Crystal  Symmetry  Case  Functional  Remark  Result  lab value
IrMnNiV  Pmmm, No. 47  uniaxially strained by -1% along [100]  PBEsol  doubtful  density of states within about 0.2 eV of the Fermi level 0.755 states/eV per atom; mean Fermi velocity 3.414 10⁵ m/s; spin polarisation near the Fermi level 0.80 %; largest spin moment on one atom 1.856 μB; energy relative to the unstrained cell 0.810 meV/atom; uniaxial stress, positive in tension -2.300 GPa  -
C₆Si₅Sn  P3m1, No. 156  -  evGW0@PBEsol  -  calculated band gap 1.53 eV  -
cubic perovskite F₃MgTl  -  at 4 GPa  PBEsol  -  lowest optical phonon at the zone centre (negative if imaginary) 106.8 cm⁻¹; mean electronic relative permittivity 3.356; long-wavelength refractive index (mean over directions) 1.832; birefringence (extraordinary less ordinary index) 0.000  -
rhombohedral Al₄C₃  -  -  PBEsol  without LO-TO splitting  highest zone-center phonon 860 cm-1  highest zone-centre phonon 864 cm⁻¹ (the highest of six Raman-active modes, at room temperature, by Raman spectroscopy, on a powder)
AgPdY₂  P4/mmm, No. 123  (110)-plane biaxial strain: -2%  HSE06  -  calculated band gap 0.00 eV  -
Na2HgS2  I4/mmm  -  r2SCAN  doubtful  hole mass (harmonic mean over directions) 1.163 m_e  -
Ta2NiAu  P4mm  -  SevenNet-0 (machine-learned potential)  doubtful: it relaxed to a cell whose proportions differ from the given one's by over 8%  lowest optical phonon at the zone centre (negative if imaginary) 70.83 cm⁻¹  -
InO₄Ta  Cmmm, No. 65  (001)-plane biaxial strain: +4.5%  revTPSS  -  calculated smallest direct gap 2.166 eV  -
rock-salt NaCl  Fm-3m  -  PBEsol  -  shear modulus (Hill average) 15.26 GPa; Young's modulus (Hill average) 38.29 GPa; elastic constant C11 55.26 GPa; elastic constant C12 11.34 GPa; elastic constant C44 11.92 GPa  shear modulus 14.7 GPa (295 K, Voigt-Reuss-Hill average of measured elastic constants), Young's modulus 40 GPa (polycrystal, hot forged), C11 48.7 GPa (cubic, single crystal, 298 K), C12 12.9 GPa (rock salt, single crystal, bending and torsion), C44 12.9 GPa (single crystal, 298 K)
AgGaO₈Se₂  C2/m, No. 12  -  r2SCAN  doubtful: two programs disagree under PBEsol  lattice constant c 7.268 Å  -
Mg2Zn2S3Te  Amm2  -  PET-OMat-S (machine-learned potential)  -  volume 24.0 Å³/atom  -
cristobalite-type NOP  I2₁2₁2₁, No. 24  (010)-plane biaxial strain: -1%  WC  -  calculated smallest direct gap 5.609 eV  -
Ga₂PdPtTi₂  P6̄m2, No. 187  at 12 GPa  HSEsol  without LO-TO splitting  highest zone-center phonon 343 cm-1  -
Hg₃MgSSeTe₂  Pm, No. 6  -  LDA  -  volume 29.1 Å³/atom  -
Ba₂GaTe₄  P2₁/m, No. 11  -  HSE06  -  formation energy -1.31 eV/atom  -
BiKSeTe  R3m, No. 160  -  r2SCAN  -  calculated band gap 1.51 eV  -
CdInO₄Y  R3m, No. 160  -  MACE-MPA-0 (machine-learned potential)  -  elastic constant C44 25.90 GPa; Poisson's ratio (Hill average) 0.397; longitudinal speed of sound in a polycrystal 5.301 km/s; transverse speed of sound in a polycrystal 2.193 km/s; elastic Debye temperature 295.3 K  -
Al₆As₃GaSb₄  R3m, No. 160  -  HSE06  -  calculated smallest direct gap 0.952 eV; hole mass (harmonic mean over directions) 0.229 m_e  -
Ag₂SnTe₄Zn  I4̄2m, No. 121  -  PBEsol  -  formation energy -0.15 eV/atom  -
Ag₂KRb₃Sb₂  Pm, No. 6  -  r²SCAN+D4  doubtful: it includes the strain energy of another functional's geometry  energy of mixing from Rb2AgSb and K2AgSb in the Cmcm structure 2.755 meV/atom  -
Hg₃K₆O  C2/m, No. 12  -  HSE06  -  volume 39.4 Å³/atom  -
MgPt2Zn3  Cmmm  -  HSEsol  -  volume 15.9 Å³/atom  -
AlB₈Mg₂Ta  P6/mmm, No. 191  -  SevenNet-l3i5 (machine-learned potential)  -  volume 9.2 Å³/atom  -
Hg₄S₄TeZn  Imm2, No. 44  -  PBEsol  -  formation energy -0.28 eV/atom  -
In3Al3Sb2As4  P3m1  at 4 GPa  HSE06  -  change in volume -5.718 %  -
TiRh2Al3  Pm  -  PBEsol  -  calculated band gap 0.00 eV  -
cubic BP  -  +2% [110] uniaxial strain, lateral dimensions fixed  GFN1-xTB (tight binding)  -  energy relative to the unstrained cell 5.149 meV/atom; uniaxial stress, positive in tension 6.737 GPa  -
IO₆PtRb  P312, No. 149  (112̄0)-plane biaxial strain: -1.6%  r2SCAN  -  lowest optical phonon at the zone centre (negative if imaginary) 73.18 cm⁻¹; mean electronic relative permittivity 3.735; long-wavelength refractive index (mean over directions) 1.933  -
O₆SrW₂  C2/m, No. 12  (001)-plane biaxial strain: -0.5%  HSE06  -  lattice constant a 5.047 Å; lattice constant b 8.759 Å; lattice constant c 5.674 Å; density 7.317 g/cm³; mean distance to the nearest neighbour 1.958 Å; shortest distance from O to its first shell of neighbours 1.868 Å  -
BaPtSn₃  I4mm, No. 107  -  PBEsol  -  formation energy -0.74 eV/atom  -
Ca₃F₂Ge  Cmcm, No. 63  -  PBE0  -  bulk modulus 45 GPa  -
HfN₂Nb  P3̄m1, No. 164  -  SevenNet-0 (machine-learned potential)  -  volume 11.3 Å³/atom  -